Simulation summary

crystal & space group & expt. & method & result \\
\hline
body-centered cubic elemental rubidium & - & volume 87.10 Å³/atom (5 K, diffraction) & DFT-r2SCAN & volume 94.6 Å³ per atom \\
AgCu7O4 & R-3m & - & DFT-PBE & formation energy -0.35 eV per atom \\